Formula	Symmetry	Case	experiment	Functional	Remark	Result
yttrium tantalate	P-4m2, no. 115	at p = 5 GPa	YTaO4 (P2/c) at ambient pressure: volume 12.25 Å³/atom (diffraction)	PBEsol	-	volume per atom 11 Å3/atom
Sc2SeTe2	-	2D sheet	-	HSE06	-	calculated energy band gap 1.1 eV
CuMn2NiSb2	R3m, no. 160	[0001] axis strained uniaxially by +0.8%	-	PBEsol	-	lattice parameter a 4.168 Å; length of lattice vector c 20.65 Å; crystal density 7.628 g/cm3; average nearest-neighbor distance 2.535 Å; minimum first-shell coordination distance d_min of Sb 2.532 Å; distance from antimony to the furthest atom in its first coordination sphere 2.946 Å
CNNb2	P-3m1, no. 164	-	-	LAK	-	volume per atom 11 Å3/atom
AuCoSn2Zr2	R3m, no. 160	-	-	PW91	-	calculated energy band gap 0.8 eV
sodium bifluoride	R-3m, no. 166	[0001] axis strained uniaxially by -3.6%	-	optB86b-vdW	-	energy difference ΔE with respect to the unstrained lattice 3.738 meV per atom; applied uniaxial stress (σ > 0 for tension) -2.630 GPa
rock-salt AgCl	Fm-3m	started as P21/m	-	r2SCAN	doubtful: it includes the strain energy of another functional's geometry	E − E_rocksalt 0.16 meV per atom
AlBGa2N4	P-6m2, no. 187	-	-	RPBE	-	calculated energy band gap 1.6 eV
perovskite magnesium metagermanate	Pnma, no. 62	uniaxially strained by +3% along [001], zero transverse strain	unstrained MgGeO3 (Pbca): optical gap 5.68 eV (polycrystal, 295 K, diffuse reflectance)	mBJ	-	calculated minimum vertical band gap 4.285 eV
BaO6SrZr2	I-42m, no. 121	-	-	rigid-ion Morse (force field)	-	stiffness matrix element C44 77.80 GPa; polycrystalline Poisson's ratio ν (Hill average) 0.244; isotropic aggregate VP 7.079 km/s; transverse sound velocity vt of the polycrystalline aggregate 4.121 km/s; Debye temperature from elastic wave velocities 558.0 K
CdMg3S3Se	P3m1, no. 156	-	-	PBEsol	-	volume per atom 24 Å3/atom
AsSe3Sn	-	2D sheet, uniaxial strain of +1.2% in the sheet plane, transverse to the shortest primitive vector	-	HSE03	doubtful: the k-points may have missed a band edge, or a crossing of bands	electron affinity (EA) 4.4 eV
Ba2ClP	R-3m, no. 166	[11-20] axis strained uniaxially by +0.8%	unstrained Ba2ClP (R-3m): volume 35.15 Å³/atom (diffraction)	PET-OMat-S (machine-learned potential)	-	volume per atom 37 Å3/atom
Cl2Ni2OS	Pmm2, no. 25	-	-	rev-vdW-DF2	-	volume per atom 17 Å3/atom
mitrofanovite Pt3Te4	R-3m	+3% biaxial strain in the (0001) plane, other dimensions held	-	PBE+D3(BJ)	-	average DOS within approximately ±0.2 eV of the Fermi level 0.352 states/eV per atom; energy difference ΔE with respect to the unstrained lattice 27.86 meV per atom; avg. in-plane stress (+ = tension) 6.118 GPa
SrMn2P2O8	P-3	-	-	PBE+U	-	E_form -2.8 eV per atom
CdPbSe2	R3m, no. 160	at p = 2 GPa	-	GLLB-SC	-	calculated energy band gap 1.8 eV
GeSiS4	P-4m2	-	-	r²SCAN+rVV10	-	calculated minimum vertical band gap 2.114 eV
HfN3NbZr	P-3m1, no. 164	P-3m1 configuration, 0% heteroatomic pairs	-	PBE	-	E_form -1.5 eV per atom
gadolinium aluminate	R-3c, no. 167	[1-100] axis strained uniaxially by +2%	-	PBE	doubtful: the cells may differ in a second way, such as a distortion that only some of them made, so their differences needn't come from the stated change	average Poisson strain -0.387 %
GST124	R-3m, no. 166	[1-100] axis strained uniaxially by -1%	-	LDA	doubtful	average DOS within approximately ±0.2 eV of the Fermi level 0.325 states/eV per atom
GaN3Sc2	I4/mmm, no. 139	-	-	PBE	-	crystal density 5.044 g/cm3; average nearest-neighbor distance 2.175 Å; lattice parameter a 3.160 Å; length of lattice vector c 13.29 Å; ⟨d⟩ from the Ga site to its 6 NNs 2.217 Å
CrNW	P4/nmm, no. 129	[110] axis strained uniaxially by +2%	-	PBE	-	average Poisson strain -0.454 %
ordered In0.25Al0.75N	P3m1, no. 156	-	-	GW (G0W0 from PBEsol)	-	calculated minimum vertical band gap 2.410 eV